First-principles data

Q: What does HSE06 with spin-orbit coupling give for Cu2O (space group Pn-3m)?
A: The computed band gap is 1.92 eV.
As measured, it has a band gap of 2.17 eV (cuprite).